Task: estimate the DFT (LDA) result for MoTa5N6 (space group P-6) (remark: doubtful: it includes the strain energy of another functional's geometry).
Answer: enthalpy of formation -1.4 eV atom⁻¹

Task: estimate the PET-OMat-S (machine-learned potential) result for Pd4GeSi (space group P4mm).
Answer: frequency of the lowest Γ-point optical mode (negative values denote imaginary frequencies) 65.20 cm-1

Task: estimate the DFT-PBEsol result for ZrTa2Rh9 (space group P-3m1) (+2% uniaxial strain along [11-20]) (remark: without LO-TO splitting).
Answer: highest phonon wavenumber at q = 0 (without LO–TO splitting) 249 cm-1

Q: What does hybrid DFT (HSE06) give for NbSrP2O8 (space group C2/m) (remark: without LO-TO splitting)?
A: The highest phonon wavenumber at q = 0 (without LO–TO splitting) is 1220 cm-1.

Task: estimate the PET-OMat-S+D3(BJ) (machine-learned potential) result for RbKAu2Se2 (space group P-3m1).
Answer: frequency of the lowest Γ-point optical mode (negative values denote imaginary frequencies) 35.57 cm-1

Q: What does MACE-MPA-0 (machine-learned potential) give for TiTe2 (space group Pbcn)?
A: The mean atomic volume is 28 A^3/atom.
When TiTe2 (P-3m1) is measured, the volume is 26.76 Å³/atom (diffraction).

Task: estimate the DFT-PBEsol result for SnHgAg2S2TeSe (space group P1).
Answer: mean atomic volume 27 A^3/atom

Task: estimate the DFT-PBEsol result for HfZrZnIn (space group I4/mmm) (at 10 GPa).
Answer: mean atomic volume 18 A^3/atom

Task: estimate the DFT-PBEsol result for ZnBa2O2I2 (space group C2/m).
Answer: GH 16.77 GPa, Young's modulus E in the Hill approximation 43.27 GPa, νH 0.290, vL (polycrystal) 3.193 km s⁻¹ and transverse sound velocity vt of the polycrystalline aggregate 1.736 km s⁻¹

Q: What does rev-vdW-DF2 give for InHf5 (space group P4/mmm)?
A: The D(E) averaged from about 0.2 eV below to about 0.2 eV above EF is 1.175 states/eV per atom.

Q: What does rVV10 give for S (space group Cmme) (P = 4 GPa) (remark: without LO-TO splitting)?
A: The highest phonon wavenumber at q = 0 (without LO–TO splitting) is 713 cm-1.
Measurements on S (Fddd) at ambient pressure find a highest zone-centre phonon of 476.8 cm⁻¹ (vibrational spectroscopy below 20 K).

Q: What does r2SCAN+D3(BJ) give for CaCdVO4 (space group Cm) (remark: doubtful: it includes the strain energy of another functional's geometry)?
A: The enthalpy of formation is -2.3 eV atom⁻¹.

Q: What does DFT-PBEsol give for Mo4ZrTa (space group F-43m)?
A: The enthalpy of formation is 0.0 eV atom⁻¹.

Task: estimate the DFT (r2SCAN) result for AlWMoTi (space group P4mm).
Answer: mean atomic volume 16 A^3/atom

Q: What does r2SCAN+D4 give for Sr4CdO5 (space group I4/mmm)?
A: The mean atomic volume is 16 A^3/atom.

Task: estimate the MACE-MPA-0 (machine-learned potential) result for CuInSiSe4 (space group I-4).
Answer: frequency of the lowest Γ-point optical mode (negative values denote imaginary frequencies) 60.00 cm-1

Q: What does PBEsol+SOC give for L12 Ir3Ti (space group Pm-3m)?
A: The D(E) averaged from about 0.2 eV below to about 0.2 eV above EF is 0.679 states/eV per atom.

Q: What does DFT (r2SCAN) give for GaKMg2S4 (space group I-42m) (using the Mg2AgGaS4 cell parameters)?
A: The mean nearest-neighbor separation is 2.344 Å and the average K-site bond length (4 nearest neighbors) is 2.792 Å.

Task: estimate the PBEsol+D3(BJ) result for Mg3HgSe4 (space group R-3m).
Answer: average electron effective mass 0.25 m_0

Q: What does r2SCAN+D3(BJ) give for V3GaO8 (space group Cm) (-2.4% uniaxial strain along [010])?
A: The largest atomic spin magnetic moment is 0.750 μ_B, the strain energy Es is 5.014 meV atom⁻¹ and the axial stress under uniaxial loading (tensile positive) is -6.027 GPa.

Q: What does DD-RSH-CAM give for scheelite NbLuO4?
A: The computed band gap Eg is 6.6 eV.

Task: estimate the PET-MAD-S 1.6 (machine-learned potential) result for GeSi2 (space group I41/amd).
Answer: average κL at 300 K 66.12 W/m·K, κph(300 K) perpendicular to the c axis 76.96 W/m·K, κL,c(300 K) 44.44 W/m·K and average lattice thermal conductivity of the isotopically pure crystal at 300 K 77.24 W/m·K

Task: estimate the hybrid DFT (HSE06) result for InAlLa6C2 (space group Fm-3m).
Answer: computed band gap Eg 0.0 eV

Q: What does DFT (r2SCAN) give for rhombohedral GeTe (P = 1 GPa) (remark: without LO-TO splitting)?
A: The highest phonon wavenumber at q = 0 (without LO–TO splitting) is 151 cm-1.
In experiments on GeTe (rhombohedral, R3m) at ambient pressure, the highest zone-centre phonon is 140 cm⁻¹ (A1 mode, Raman).